Computed values

We ran PET-MAD-S 1.6 (machine-learned potential) on Ga4Al3P7 (R3m) (remark: without LO-TO splitting) and found that its highest Γ-point phonon frequency is 473 cm⁻¹.
We ran GGA-PBEsol on HfZrN2 (P4/mmm) (at 6 GPa) and found that its density of states within about 0.2 eV of the Fermi energy is 0.300 states/eV per atom and its average electron speed at the Fermi level is 10.32 10⁵ m/s.
When D019 Fe3Ga (P63/mmc) is calculated with GGA-PBE, the density of states within about 0.2 eV of the Fermi energy is 0.590 states/eV per atom, the spin polarization near EF is -34.68 % and the largest single-site spin moment (m_max) is 2.258 Bohr magnetons. In experiments on Fe3Ga (Fm-3m), the ordered moment is 1.5 μB (for Fe, 298 K, site A).
We ran GGA-PBE on a sheet of MoTe2 (+1.5% biaxial strain in its plane) (remark: doubtful) and found that its density of states within about 0.2 eV of the Fermi energy is 0.206 states/eV per atom.
When ordered Sn0.25Ge0.5Si0.25O2 (C2/m) (+1% (001) biaxial strain, out-of-plane dimension fixed) is calculated with r²SCAN, the average nearest-neighbor distance is 1.853 Å, the shortest bond length from O to its first coordination sphere is 1.784 Å and the maximum distance from O to its first-shell neighbors is 2.045 Å.
When NbTi3Si4 (Pmmm) is calculated with DFT-LDA, the density of states within about 0.2 eV of the Fermi energy is 0.621 states/eV per atom.
When HfTa2NbC4 (Cmmm) (+3% strain along [100], no Poisson relaxation) is calculated with GGA-PBE, the density of states within about 0.2 eV of the Fermi energy is 0.311 states/eV per atom, the E(ε) − E(0) is 16.59 meV per atom and the uniaxial stress (tension positive) is 15.01 GPa.
We ran PET-OMat-S (machine-learned potential) on a two-dimensional (2D) nanosheet of RuBr3 and found that its lowest optical phonon frequency at Γ (imaginary shown as negative) is 68.04 cm⁻¹.
We ran PBEsol+D3(BJ) on ordered AlP0.25As0.75 (Amm2) and found that its longitudinal sound velocity vl (polycrystalline) is 6.230 km s⁻¹, its speed of sound (shear waves, polycrystal) is 3.437 km s⁻¹ and its Debye temperature ΘD from the average sound velocity is 408.8 K.
When ordered Sn0.125Si0.375Ge0.5 (Amm2) (external pressure of 1 GPa) is calculated with GGA-PBE, the maximum distance from Ge to its first-shell neighbors is 2.598 Å and the volumetric change is -1.531 %.
We ran MACE-MPA-0 (machine-learned potential) on Ba2PbSnO6 (P4/mmm) (-0.75% axial strain in the [100] direction) and found that its mean atomic volume is 15.5 Å³/atom.
When SrPbZr2S6 (Pmm2) is calculated with PET-MAD-S 1.6 (machine-learned potential), the mean atomic volume is 25.8 Å³/atom.
When Zr4CBi4 (I4/mmm) is calculated with LAK, the mean atomic volume is 34.6 Å³/atom.
When NbCo4Ni3Si4 (Pm) is calculated with PET-OMat-S (machine-learned potential), the isotropic shear modulus μ (Hill approximation) is 59.76 GPa and the Young's modulus (Voigt–Reuss–Hill average) is 162.3 GPa.
When a sheet of Ga2SeS is calculated with PBE0@PBE, the calculated band gap Eg is 3.89 eV.
When Fe5Ni3 (Cmmm) is calculated with SevenNet-l3i5 (machine-learned potential), the mean atomic volume is 11.4 Å³/atom.
When ordered GaP0.25As0.25Sb0.5 (Cm) (biaxial ε∥ = +0.8%, (001) plane) is calculated with optB88-vdW, the E(ε) − E(0) is 1.093 meV per atom and the average in-plane stress (tensile positive) is 0.801 GPa.
We ran GGA-PBEsol on TaSiCSn (Pmm2) and found that its density of states within about 0.2 eV of the Fermi energy is 0.580 states/eV per atom.
When Ge (I4/mmm) (relaxed from Immm) is calculated with r²SCAN, the calculated band gap Eg is 0.00 eV.
We ran HSE06@PBE on Cd2ZnTe3 (P3m1) (P3m1 site ordering, fraction of unlike pairs = 17%) and found that its calculated band gap Eg is 1.31 eV.
We ran GGA-PBEsol on huntite-type YSc3B4O12 and found that its hole conductivity effective mass (directional harmonic mean) is 2.362 m_0.
When SnPtSe4 (P-3m1) is calculated with DFT-LDA, the density of states within about 0.2 eV of the Fermi energy is 0.171 states/eV per atom.
We ran MACE-MPA-0 (machine-learned potential) on WVSi4 (I41/amd) and found that its bulk modulus K is 236 GPa.
We ran DFT-LDA on chalcopyrite CuGaSe2 (I-42d) (-0.8% biaxial strain in the (001) plane) and found that its mean atomic volume is 21.0 Å³/atom. In the lab, unstrained CuGaSe2 (I-42d) shows a volume of 21.76 Å³/atom (293 K, diffraction).